B8 BeTe by DFT-PBEsol → DOS within ~0.2 eV of EF 0.152 states/eV per atom, mean magnitude of the group velocity on the Fermi surface 5.895 10⁵ m/s, arithmetic mean of the Voigt and Reuss shear moduli 22.80 GPa, VRH Young's modulus 62.07 GPa, ΔE relative to the WZ phase 417.4 meV/atom
Ni2MnIn in Fm-3m by DFT-PBEsol → DOS within ~0.2 eV of EF 0.664 states/eV per atom, mean magnitude of the group velocity on the Fermi surface 4.703 10⁵ m/s, degree of spin polarisation around EF -33.10 %, maximum local spin moment 3.472 Bohr magnetons, polarization-averaged intraband plasma energy 6.082 eV, orientationally averaged ρλ figure of merit 7.812 10⁻¹⁶ Ω m²; vs measured: ordered moment 3.7 μB (for Mn, 15 K, XMCD)
CuAu-type In0.5Ga0.5As, biaxial ε∥ = -0.8%, (001) plane by DFT (LDA) → strain-induced change in total energy 0.930 meV/atom, average in-plane stress (tensile positive) -0.786 GPa
Cd3SSe2 in I4/mmm by PET-OMat-S (machine-learned potential) → average volume per atom 22.8 Å³/atom
BaAl4 in I4/mmm, at 2 GPa by DFT-r2SCAN → relative change in volume ΔV/V0 -3.405 %
ordered Sn0.5Si0.5O2 in Pc by rigid-ion Morse (force field) (remark: doubtful: it relaxed to a cell whose proportions differ from the given one's by over 8%; without LO-TO splitting) → top zone-centre optical mode 1027 cm^-1
HgBa2Ca2Cu3O8 in P4/mmm by DFT-PBEsol → average volume per atom 14.7 Å³/atom
Si3Ge2Sn in P3m1 by DFT (LDA) → average volume per atom 22.3 Å³/atom
rock-salt RbF in Fm-3m by DFT-r2SCAN → average volume per atom 22.4 Å³/atom; vs measured: volume 22.43 Å³/atom (diffraction)
pyrochlore La2Hf2O7 by SCAN → calculated E_gap 4.82 eV; vs measured: La2Hf2O7 (pyrochlore, Fd-3m): optical gap 5.55 eV (film, indirect, annealed at 950 C, transmittance Tauc plot)
rock-salt YAs in Fm-3m by DFT-PBEsol → average volume per atom 23.8 Å³/atom; vs measured: volume 24.21 Å³/atom (diffraction)
Ti2Co3Al3 in P-4m2 by PET-OMat-S (machine-learned potential) → ΔHf -0.35 eV per atom
t-HfO2 by LAK (remark: doubtful: it includes the strain energy of another functional's geometry) → ΔHf -3.89 eV per atom; vs measured: HfO2 (phase not stated): formation enthalpy -1113.7 kJ/mol
ordered Ge0.75Si0.25 in P3m1 by DFT-PBEsol → ΔHf 0.02 eV per atom
Ce2CdSnO6 in R3 by MACE-MPA-0+D3(BJ) (machine-learned potential) (remark: without LO-TO splitting) → top zone-centre optical mode 595 cm^-1
wurtzite H4NF, biaxial ε∥ = +1%, (0001) plane by DFT-r2SCAN → calculated smallest valence-to-conduction band gap at the same k-point 6.786 eV
ordered PtSi0.25Ge0.75 in Pm by DFT-r2SCAN → average volume per atom 16.1 Å³/atom
Y2GeSiO7 in Cm, -1.5% axial strain in the [001] direction by DFT (LDA) → CBM effective mass 0.48 m0
PbCNi3 in Pm-3m by MACE-MPA-0 (machine-learned potential) → polycrystalline longitudinal elastic wave velocity vl 4.426 km s⁻¹, polycrystalline shear wave velocity 1.971 km s⁻¹, Debye temperature from elastic wave velocities 286.9 K
rhombohedral BaTiO3 by PW91 → CBM effective mass 0.96 m0; vs measured: BaTiO3 (P4mm): electron mass 6.5 m_e
Ni3Cu3Sn2 in R3m by MACE-MPA-0 (machine-learned potential) (remark: without LO-TO splitting) → top zone-centre optical mode 206 cm^-1
BaSr2Nb3O9 in P-3m1 by SevenNet-0 (machine-learned potential) → ΔHf -2.79 eV per atom
W3Pt in Pm-3m by DFT (LDA) → bulk modulus B0 346 GPa
ordered BaSe0.5S0.5 in P4/mmm, biaxial ε∥ = +3.6%, (001) plane by DFT-PBEsol (remark: without LO-TO splitting) → top zone-centre optical mode 159 cm^-1
Co2GaAl in P4/mmm, +3% uniaxial strain along [110] by PET-OMat-S (machine-learned potential) → average volume per atom 12.0 Å³/atom
WMoSe3Te, sheet, -0.75% uniaxial strain along a shortest lattice vector by rev-vdW-DF2 (remark: doubtful) → electron affinity (EA) 4.13 eV
TiZr2S4Se2, 2D form by DFT-PBE → electron affinity (EA) 5.40 eV
LiCuCl2 in P4/mmm by DFT-PBEsol → average volume per atom 15.9 Å³/atom
V2GeO4F2 in Pnma by DFT-PBEsol → average volume per atom 11.2 Å³/atom; vs measured: volume 11.33 Å³/atom (diffraction)
W4VN5 in I4/m, at 1.5 GPa by DFT-PBEsol → average volume per atom 9.9 Å³/atom
simple cubic Bi in Pm-3m by DFT-PBEsol → DOS within ~0.2 eV of EF 0.535 states/eV per atom, mean magnitude of the group velocity on the Fermi surface 17.15 10⁵ m/s
monoclinic InSe in C2/m by HSE06+D3(BJ) → calculated smallest valence-to-conduction band gap at the same k-point 1.746 eV; vs measured: InSe (layered): smallest direct gap 1.42 eV (optical)